DFT results

crystal	symmetry	system	method	remark	result	lab value
ordered Mg0.625Cd0.375S	P-4	neutral magnesium self-interstitial (Mg_i), 32-atom supercell, referenced to the pure elements	PET-OMat-S (machine-learned potential)	-	E_f 1.7 eV	-
Y2Au3Al4Sn	P-4m2	neutral Al vacancy (site 1 of 3), 40-atom cell, from the pure elements	HSE06 hybrid DFT	doubtful: it includes the strain energy of another functional's geometry	E_f 2.4 eV	-
Ta3CrC4	P4/mmm	-	r2SCAN meta-GGA	-	near-Fermi-level density of states (DOS, window half-width ≈ 0.4 eV) 0.334 states/eV per atom; spin polarisation of the electronic states near the Fermi level 22.07 %; maximum local spin moment 2.514 Bohr magnetons	-
W3SnS7Se	P3m1	bismuth atom occupying a sulfur lattice site (Bi_S) (site 7 of 7), 1 out of 21	rev-vdW-DF2	doubtful: it includes the strain energy of another functional's geometry	energy of substitution 3.1 eV	-
ordered SrAuP0.5As0.5	P-6m2	neutral gold vacancy defect (Vac_Au) (next to 3 P), 24-atom supercell, referenced to the pure elements	revTPSS	doubtful: it includes the strain energy of another functional's geometry	E_f 0.6 eV	-
Mg4La2PtPd	Amm2	barium atom occupying a lanthanum lattice site (Ba_La) (next to 10 Mg and 3 Pd), 1 out of 6	r2SCAN meta-GGA	-	near-Fermi-level density of states (DOS, window half-width ≈ 0.4 eV) 0.539 states/eV per atom	-
Ba2CN2Br2	C2/m	-	r2SCAN meta-GGA	-	conduction-band effective mass 0.44 m0	-
L10 VIr	P4/mmm	(101) surface, 4.4 Å film	DFT (PBEsol)	-	vacuum work function 4.7 eV	-
Zn2SnSi2O8	C2/m	-	HISS	-	theoretical width of the largest electronic gap close to EF 4.584 eV; theoretical energy of the lowest unoccupied state relative to the highest occupied state 4.584 eV	-
V2Ru2Ga	Cmcm	-	DFT (PBEsol)	-	Debye temperature ΘD from the average sound velocity 481.5 K	-
α-PbO2-type SnO2	Pbcn	H substituting for O, 1 in 16	HSE06 hybrid DFT	-	theoretical width of the largest electronic gap close to EF 3.418 eV; theoretical energy of the lowest unoccupied state relative to the highest occupied state 0.000 eV	SnO2 (Pbcn): band gap = 3.74 eV (film, optical transmission)
MgLa2Cu3Zn4	P-4m2	-	r2SCAN meta-GGA	-	near-Fermi-level density of states (DOS, window half-width ≈ 0.4 eV) 0.692 states/eV per atom	-
Sc3VRu4	R-3m	-	HSE06 hybrid DFT	-	near-Fermi-level density of states (DOS, window half-width ≈ 0.4 eV) 0.410 states/eV per atom	-
WTi7Si5Ge3	Pm	neutral germanium vacancy defect (Vac_Ge) (next to 2 Ge, 2 Si, 7 Ti and 1 W), 32 atoms per supercell	HSE06 hybrid DFT	-	near-Fermi-level density of states (DOS, window half-width ≈ 0.4 eV) 0.486 states/eV per atom	-
Sc3IrGa5	P31m	neutral Ir-on-Sc antisite, 27-atom cell	r²SCAN+SOC	-	near-Fermi-level density of states (DOS, window half-width ≈ 0.4 eV) 0.343 states/eV per atom	-
Hf2TiNi4Ge4	Immm	neutral titanium antisite on the nickel site (Ti_Ni), 33 atoms per supercell	r2SCAN meta-GGA	-	near-Fermi-level density of states (DOS, window half-width ≈ 0.4 eV) 0.513 states/eV per atom	-
mercuric oxide	C2/c	neutral oxygen vacancy defect (Vac_O), 36 atoms per supercell	HSE06+D3(BJ)	-	theoretical width of the largest electronic gap close to EF 2.516 eV; theoretical energy of the lowest unoccupied state relative to the highest occupied state 2.516 eV	undoped HgO (Pnma): band gap = 2.19 eV (powder, photoconductivity)
TiPt2Al	P4/mmm	-	EAM (force field)	doubtful: it relaxed to a cell whose proportions differ from the given one's by over 8%; without LO-TO splitting	highest-frequency Γ mode without LO–TO splitting 276 cm-1	-
MgAg2TiSe4	I-4	neutral selenium vacancy defect (Vac_Se), 32 atoms per supercell	HSE06 hybrid DFT	-	theoretical width of the largest electronic gap close to EF 2.057 eV; theoretical energy of the lowest unoccupied state relative to the highest occupied state 2.057 eV	-
Sc5As4Se	I4/m	(110) face, 18.1 Å slab	HSE06 hybrid DFT	doubtful: it includes the strain energy of another functional's geometry	surface energy σ 1.2 J m⁻²	-
BaZrP2	C2/m	-	HSE06 hybrid DFT	-	mean atomic volume 25 Å³ per atom	-
Na4CdAs2	R-3m	(11-20) surface, 5.1 Å film	HSE06 hybrid DFT	-	surface energy σ 0.3 J m⁻²	-
Fe3Co2Ni2	R3m	(11-20) surface, 4.9 Å film	r2SCAN meta-GGA	-	mean nearest-neighbor separation 2.377 Å; slab thickness between the outermost nuclei 3.887 Å; minimum interatomic distance 2.306 Å	-
pseudobrookite-type Sc2TiO5	-	(001) face, 10.0 Å slab	DFT (PBEsol)	-	EA 3.9 eV	-